First-principles data

Q: What does BLYP give for BaPtZn₂Si in I4mm?
A: The density of states within about 0.2 eV of the Fermi level is 0.425 states/eV per atom.

Q: What does CHGNet 0.3.0 (machine-learned potential) give for LaLuV₂O₈ in I4̄m2?
A: The volume is 14.3 Å³ per atom.

Q: What does SCAN give for BaCa in Pm3̄m?
A: The calculated band gap is 0.00 eV.

Q: What does r2SCAN meta-GGA give for Y₂Fe₂Ga in Immm (on the lattice of Y2Ru2Ga)?
A: The net moment is 0.80 μB per atom.

Task: estimate the GGA-PBEsol result for B3N2As in P3m1 (on the lattice of B3N2P).
Answer: density of states within about 0.2 eV of the Fermi level 0.095 states/eV per atom

Task: estimate the MS1 result for Al₂PtPd in P4/mmm.
Answer: energy of formation -1.04 eV per atom

Task: estimate the r2SCAN meta-GGA result for CdMg₆S₇ in R3m.
Answer: lowest optical phonon at the zone centre (negative if imaginary) 32.17 cm⁻¹

Task: estimate the HSE06+D3 result for BeSe in P4/nmm (+1% uniaxial strain along [100]).
Answer: calculated smallest direct gap 3.547 eV, energy relative to the unstrained cell 0.681 meV/atom and uniaxial stress, positive in tension 1.260 GPa
Experiment gives unstrained BeSe (zincblende, F-43m) a smallest direct gap of 5.5 eV (direct gap at zone centre).

Q: What does DFT-LDA give for ZrHf₂Mo in P4/mmm (on the lattice of ZrTi2Mo)?
A: The density of states within about 0.2 eV of the Fermi level is 1.300 states/eV per atom and the mean Fermi velocity is 4.386 10⁵ m/s.

Q: What does HSE06+D3(BJ) give for GeTe2 in P21/c (remark: doubtful: the gap is so narrow that the bands may be crossed or inverted)?
A: The calculated smallest direct gap is 0.758 eV.

Task: estimate the r²SCAN+D4 result for 15R-ZnS in R3m.
Answer: mean electronic relative permittivity 5.391, long-wavelength refractive index (mean over directions) 2.322 and birefringence (extraordinary less ordinary index) 0.019
Experiment gives ZnS (F-43m) a refractive index of 2.37 (at 589 nm). Experiment gives ZnS (cubic, F-43m) an electronic permittivity of 5.1 (298 K). Experiment gives ZnS (wurtzite, P63mc) a size of the birefringence of 0.02.

Task: estimate the LAK result for In2PAs in R3m (remark: doubtful: it includes the strain energy of another functional's geometry).
Answer: energy of formation -0.44 eV per atom

Task: estimate the rVV10 result for MgVI₄ in R3̄m.
Answer: shear modulus (Hill average) 11.46 GPa, Young's modulus (Hill average) 29.26 GPa, elastic constant C11 53.51 GPa, elastic constant C12 16.49 GPa, elastic constant C13 9.87 GPa and elastic constant C33 28.44 GPa

Q: What does r²SCAN+D4 give for CsLiTeO4 in F-43m (remark: doubtful)?
A: The hole mass (harmonic mean over directions) is 2.492 m_e.

Q: What does MACE-MPA-0 (machine-learned potential) give for ZrGeO4 in I41/amd?
A: The volume is 12.2 Å³ per atom.
In experiments on ZrGeO4 (I41/a), the volume is 10.41 Å³/atom (diffraction).

Q: What does r2SCAN meta-GGA give for In₂LuAlSe₆ in R3 (remark: doubtful)?
A: The static permittivity is 20.8.

Q: What does OFR2 give for Mg₃Pd₂PtGa₃ in P6̄2m?
A: The density of states within about 0.2 eV of the Fermi level is 0.402 states/eV per atom.

Q: What does r2SCAN meta-GGA give for ZrWNb2N4 in P3m1?
A: The volume is 10.8 Å³ per atom.

Q: What does MACE-MPA-0 (machine-learned potential) give for YPt₆Sb in P4/mmm?
A: The lowest optical phonon at the zone centre (negative if imaginary) is 62.65 cm⁻¹.

Task: estimate the HISS result for SnGe₂SiSe₈ in P4̄.
Answer: volume 28.5 Å³ per atom

Task: estimate the PET-OMat-S (machine-learned potential) result for HfZrIn in P4/nmm (-3.6% biaxial strain in the (110) plane) (remark: without LO-TO splitting).
Answer: top optical phonon 214 cm⁻¹

Q: What does r²SCAN+D3(BJ) give for TiMo₂Se₆ in P3m1 (-1% biaxial strain in the (0001) plane)?
A: The volume is 20.6 Å³ per atom.

Q: What does r2SCAN meta-GGA give for K₂Pd₃Se₄ in Fmmm (remark: doubtful)?
A: The hole mass (harmonic mean over directions) is 0.920 m_e.

Q: What does GGA-PBEsol give for AuZn₄ in I4/mmm (remark: without LO-TO splitting)?
A: The top optical phonon is 192 cm⁻¹.

Q: What does r2SCAN meta-GGA give for SrSb₂SnO₆ in R3 (+1.5% uniaxial strain along [0001]) (remark: doubtful)?
A: The static permittivity is 7.0.

Q: What does r2SCAN meta-GGA give for 2H-YCuO₂ in P6₃/mmc (+1% biaxial strain in the (0001) plane)?
A: The lowest optical phonon at the zone centre (negative if imaginary) is 38.42 cm⁻¹, the mean electronic relative permittivity is 4.621, the long-wavelength refractive index (mean over directions) is 2.150 and the birefringence (extraordinary less ordinary index) is -0.159.

Q: What does HSE06 hybrid DFT give for LuRhH6 in R-3m (on the lattice of LaRhH6)?
A: The lowest optical phonon at the zone centre (negative if imaginary) is -385.7 cm⁻¹.

Task: estimate the r2SCAN meta-GGA result for Ga₃AsSb₂ in P3̄m1.
Answer: density 6.613 g/cm³, mean distance to the nearest neighbour 2.742 Å, lattice constant a 3.880 Å, lattice constant c 10.16 Å and mean distance from the Ga site to its 6 nearest neighbours 2.813 Å

Q: What does GGA-PBEsol give for TaTiRu₁₀ in Imm2?
A: The volume is 13.8 Å³ per atom.

Task: estimate the GGA-PBEsol result for TiCu3Al2 in P4/mmm.
Answer: lowest optical phonon at the zone centre (negative if imaginary) 117.7 cm⁻¹

Task: estimate the GGA-PBEsol result for Cd₂SnSiBi₄ in I4̄.
Answer: energy of formation 0.18 eV per atom

Task: estimate the HSE06 hybrid DFT result for Mg₂LaYSc₂Pt₄ in C222.
Answer: energy of formation -1.08 eV per atom